Computed values

[PBE] bcc elemental tantalum, under biaxial strain of +1.5% in the (001) plane: calculated VBM–CBM gap = 0.00 eV; vs experimental value: unstrained Ta (Im-3m): band gap = 0 eV (a metal, no gap)
[rSCAN] β-cobalt monoaluminide: calculated VBM–CBM gap = 0.00 eV; vs experimental value: band gap = 0 eV (metallic, no gap)
[PBEsol] Ti2InGe [P6_3/mmc]: calculated VBM–CBM gap = 0.00 eV
[GW (G0W0@PBE)] calcium dibromide [Pnnm], at the lattice parameters of CaCl2: calculated VBM–CBM gap = 6.79 eV
[GW (G0W0@PBE)] wurtzite BP [P63mc]: calculated VBM–CBM gap = 1.75 eV; vs experimental value: BP (adamantine, F-43m): band gap = 2.0 eV (300 K)
[PBEsol] theta-TaN [P-6m2], at 12 GPa: calculated VBM–CBM gap = 0.00 eV; vs experimental value: TaN (ε, hexagonal, P-62m) at ambient pressure: band gap = 0 eV (a metal, no gap)
[revTPSS] SiC7 [P-43m]: calculated VBM–CBM gap = 2.53 eV
[LDA] LiI [Fm-3m], at 2 GPa: calculated VBM–CBM gap = 4.35 eV; vs experimental value: LiI (Fm-3m) at ambient pressure: band gap = 6.0 eV
[r²SCAN] rocksalt strontium monosulfide [Fm-3m], +2.4% strain along [111], no Poisson relaxation: calculated VBM–CBM gap = 2.91 eV; vs experimental value: unstrained SrS (Fm-3m): band gap = 4.1 eV
[LDA] B3 zinc monoxide: calculated VBM–CBM gap = 0.71 eV; vs experimental value: band gap = 3.27 eV (zinc blende)
[B3LYP] zinc-blende InP [F-43m], at 1 GPa: calculated VBM–CBM gap = 1.84 eV; vs experimental value: InP (zinc blende, F-43m) at ambient pressure: band gap = 1.34 eV (300 K)
[HSE06@PBE] boron monoarsenide [F-43m], at the lattice parameters of BP: calculated VBM–CBM gap = 1.68 eV; vs experimental value: unstrained BAs (F-43m): band gap = 1.8 eV (approximate value)
[r2SCAN+D3(BJ)] SnGe [F-43m], under biaxial strain of -1.6% in the (001) plane: calculated VBM–CBM gap = 0.00 eV
[PBEsol] δ-HAlO2 [Pmn2_1]: calculated VBM–CBM gap = 6.10 eV
[GW (G0W0@PBE)] GeSi3 [P3m1], under biaxial strain of -1.6% in the (0001) plane: calculated VBM–CBM gap = 0.85 eV
[LAK] rocksalt scandium monoselenide: calculated VBM–CBM gap = 0.00 eV